1. C9H7N3 in P-1, No. 2: r2SCAN+rVV10 computed energy gap 2.0 eV
2. AuPS2 in Cm, No. 8: hybrid DFT (HSE06) computed energy gap 1.0 eV
3. C2H4ONF in P-1, No. 2: hybrid DFT (HSE06) computed energy gap 6.4 eV
4. (C3H6O)(Br2) in C2/c, No. 15: hybrid DFT (HSE06) computed energy gap 3.6 eV
5. B1 yttrium bismuthide: r2SCAN+rVV10 computed energy gap 0.0 eV; vs observed: band gap = 0 eV (metallic, no gap)
6. YbMo6Se8 in R-3, No. 148: hybrid DFT (HSE06) computed energy gap 0.0 eV; vs observed: band gap = 0 eV (hR15, a metal, no gap)
7. PrDyYb2S6 in P2_1/m, No. 11: hybrid DFT (HSE06) (remark: 4f levels left out) computed energy gap 1.5 eV
8. BaPdAgIn in R3m, No. 160: DFT (r2SCAN) computed energy gap 0.0 eV
9. CsIrO4 in I4_1/a, No. 88: hybrid DFT (HSE06) computed energy gap 2.3 eV
10. indium fluoride in R-3c, No. 167: GW (G₀W₀@r2SCAN) computed energy gap 8.6 eV; vs observed: band gap = 8.2 eV
11. La3AgAl in C2/m, No. 12: DFT (r2SCAN) computed energy gap 0.0 eV
12. Ba3Cu2Zn2As4 in P-3m1, No. 164: hybrid DFT (HSE06) computed energy gap 0.4 eV
13. LaTaS4 in I4_1/amd, No. 141: hybrid DFT (HSE06) computed energy gap 2.5 eV
14. LaRh2IrGa4 in R-3m, No. 166: DFT (r2SCAN) computed energy gap 0.0 eV
15. MnF6 in P-1: r2SCAN+U+rVV10 computed energy gap 0.5 eV
16. Ag3ClF2 in Pmmn, No. 59: hybrid DFT (HSE06) computed energy gap 1.5 eV
17. NpPuO5 in C2/c, No. 15: hybrid DFT (HSE06) computed energy gap 2.4 eV
18. strontium hydride fluoride in Pnma, No. 62: DFT (r2SCAN) computed energy gap 4.1 eV
19. C10H20O2 in P2_1, No. 4: hybrid DFT (HSE06) computed energy gap 7.2 eV
20. KTl2LuF6 in I4/m, No. 87: hybrid DFT (HSE06) computed energy gap 5.3 eV
21. Mg2Pd3Si in Cmmm, No. 65: hybrid DFT (HSE06) computed energy gap 0.0 eV
22. LaPt2AuSi in P4/nmm, No. 129: hybrid DFT (HSE06) computed energy gap 0.0 eV
23. CsLiRhF6 in P312: DFT (r2SCAN) computed energy gap 0.5 eV
24. C4H9ClO2S in P21/c: hybrid DFT (HSE06) computed energy gap 6.1 eV
25. Pt5Al in C2/m, No. 12: DFT (r2SCAN) computed energy gap 0.0 eV
26. Sr4BiO(PO4)3 in P2_1/m, No. 11: hybrid DFT (HSE06) computed energy gap 5.5 eV
27. Sc6BiAs2S3 in C2/m: DFT (r2SCAN) computed energy gap 0.0 eV
28. Ta2GaB in P6_3/mmc, No. 194: DFT (r2SCAN) computed energy gap 0.0 eV
29. Ba2OS in Pnma, No. 62: hybrid DFT (HSE06) computed energy gap 3.3 eV
30. ordered Hf0.5Ti0.5O2 in I-4m2, No. 119: hybrid DFT (HSE06) computed energy gap 3.8 eV; vs observed: Hf0.5Ti0.5O2 (orthorhombic, Pbcn): optical gap = 3.42 eV (nanostructure, nanocrystalline sputtered film, allowed indirect transition, optical transmission)
31. Sr5Rh3 in P6_3/mcm, No. 193: DFT (r2SCAN) computed energy gap 0.0 eV
32. EuZrSi3O9 in P-6c2, No. 188: DFT (r2SCAN) computed energy gap 0.9 eV